Task: estimate the SOGGA result for Y2AsSb (P-6m2) (remark: doubtful: it includes the strain energy of another functional's geometry).
Answer: energy relative to the ordered P63/mmc structure 37.11 meV/atom

Task: estimate the hybrid DFT (HSE06) result for Nb3Pd2 (I4/mmm).
Answer: computed energy gap 0.00 eV

Q: What does rVV10 give for HfTiS2Se2 (Cm)?
A: The average distance from the Ti site to its 6 nearest neighbors is 2.542 angstrom.

Q: What does DFT-PBEsol give for CoAuIn (Imma)?
A: The spin polarization ratio near the Fermi energy is -53.31 % and the largest atomic spin magnetic moment is 1.031 μB.

Q: What does DFT (LDA) give for CrAu2 (I4/mmm) (under uniaxial strain of +1.2% in the [001] direction) (remark: doubtful)?
A: The MAE per atom (> 0 for easy axis) is -0.030 meV/atom and the K_u is -0.307 MJ/m³.

Task: estimate the DFT-PBEsol result for Sn5Se6 (C2/m).
Answer: computed energy gap 0.00 eV

Q: What does rev-vdW-DF2 give for Mo2S2SeTe (P3m1) ((0001) in-plane biaxial strain of -1%)?
A: The CBM effective mass is 0.55 m_e.

Task: estimate the vdW-DF3-opt2 result for C8H7Cl4N2O2 (P2_1/m).
Answer: density of states N(E) averaged over approximately E_F ± 0.4 eV 0.060 states/eV per atom

Q: What does TASK give for Cd5Hg2Se7 (R3m)?
A: The computed smallest direct gap is 0.894 eV.

Task: estimate the DFT (r2SCAN) result for Tl3V2CrO6 (C2/m).
Answer: net magnetic moment μ 0.56 Bohr magnetons per atom

Q: What does EAM (force field) give for α2-Ti3Al (+1.8% [1-100]/[0001] shear strain)?
A: The strain energy E_s is 0.477 meV/atom and the shear stress σ_s is 0.434 GPa.

Q: What does DFT (r2SCAN) give for Ag6AsPS8 (Pm)?
A: The theoretical density is 4.771 g/cm^3, the mean NN distance is 2.273 angstrom, the lattice constant a is 6.573 angstrom, the length of lattice vector b is 7.718 angstrom, the c is 6.926 angstrom and the conventional unit-cell parameter β is 90.05 deg.

Task: estimate the DFT-PBEsol result for Hf3Ta3Si4 (Amm2) (under uniaxial strain of +1% in the [100] direction).
Answer: density of states N(E) averaged over approximately E_F ± 0.2 eV 0.306 states/eV per atom, strain energy E_s 0.902 meV/atom and applied uniaxial stress (σ > 0 for tension) 1.939 GPa

Q: What does DFT (r2SCAN) give for RuGe (P6/mmm)?
A: The incompressibility is 184 GPa.

Q: What does WC give for FeNiZn4Cd2 (P4/mmm)?
A: The net magnetic moment μ is 0.27 Bohr magnetons per atom.

Q: What does vdW-DF-C09 give for Ca2Au4Zn3Ga (P-4m2) (-1.5% uniaxial strain along [110]) (remark: doubtful)?
A: The density of states N(E) averaged over approximately E_F ± 0.2 eV is 0.413 states/eV per atom.

Q: What does OFR2 give for Sr2CuWO6 (C2/m)?
A: The largest atomic spin magnetic moment is 0.643 μB.
As measured, Sr2CuWO6 (I4/m) has an ordered moment of 0.57 μB (for Cu, 3 K, high-flux neutron powder diffraction).

Q: What does r²SCAN+rVV10 give for PbSrPBr (R3m) (under uniaxial strain of +1.5% in the [1-100] direction)?
A: The lattice constant a is 4.293 angstrom, the c is 23.54 angstrom, the theoretical density is 5.430 g/cm^3, the mean NN distance is 2.948 angstrom, the shortest center-to-vertex distance in the P coordination polyhedron is 2.841 angstrom and the first-shell P bond distance (max.) is 3.043 angstrom.

Q: What does DFT-PBEsol give for Zr2MoC2 (P4/mbm)?
A: The formation enthalpy is -0.43 eV/atom.

Task: estimate the DFT (LDA) result for KPbCoH6 (Cm) (remark: doubtful: it includes the strain energy of another functional's geometry).
Answer: formation enthalpy -0.23 eV/atom

Q: What does DFT (r2SCAN) give for V6WFe (Amm2)?
A: The volume is 13.1 A^3/atom.

Task: estimate the rev-vdW-DF2 result for InGaAlTe3 (Cm).
Answer: hole eff. mass (directional harmonic avg.) 0.574 m_e

Q: What does DFT (LDA) give for AuNi2InSb (P3m1)?
A: The volume is 16.2 A^3/atom.

Task: estimate the DFT (r2SCAN) result for MgLa2Co2 (Cmmm) (+2.4% uniaxial strain along [001]).
Answer: net magnetic moment μ 0.39 Bohr magnetons per atom

Task: estimate the vdW-DF2 result for Pd3Ni3Ag2AuSn6 (R3).
Answer: density of states N(E) averaged over approximately E_F ± 0.4 eV 0.371 states/eV per atom

Q: What does rVV10 give for C10H8Cl2F2N2Pt (P-1) (pressure: 0.5 GPa)?
A: The volume is 11.2 A^3/atom.
In the lab, C10H8Cl2F2N2Pt (P-1) at ambient pressure shows a volume of 11.95 Å³/atom (150 K, diffraction).

Q: What does DFT (r2SCAN) give for AuCuSO (R3m) (remark: doubtful: the cell is unstable against strain in DFT)?
A: The elastic stiffness coefficient c11 is 13.33 GPa, the elastic stiffness coefficient c12 is 152.1 GPa, the elastic stiffness coefficient c13 is 94.35 GPa, the elastic stiffness coefficient c33 is 216.1 GPa and the elastic stiffness coefficient c44 is -3.44 GPa.

Task: estimate the TASK result for TiCr2S6 (C2/m) (under uniaxial strain of +0.75% in the [010] direction).
Answer: net magnetic moment μ 0.48 Bohr magnetons per atom

Q: What does DFT (r2SCAN) give for MnNi5Fe2 (I4/mmm)?
A: The density of states N(E) averaged over approximately E_F ± 0.2 eV is 0.507 states/eV per atom, the spin polarization ratio near the Fermi energy is -47.83 % and the largest atomic spin magnetic moment is 3.546 μB.

Q: What does PET-MAD-S 1.6 (machine-learned potential) give for AlB2-type TaB2 (under uniaxial strain of +1.2% in the [11-20] direction)?
A: The lowest zone-center optical phonon frequency (negative if imaginary) is 409.3 cm^-1.

Q: What does DFT-PBEsol give for HfNi6Ge6 (P6/mmm)?
A: The volume is 13.1 A^3/atom.

Task: estimate the hybrid DFT (HSE06) result for Ga3B3As4P2 (P3m1).
Answer: computed smallest direct gap 0.905 eV and hole eff. mass (directional harmonic avg.) 0.215 m_e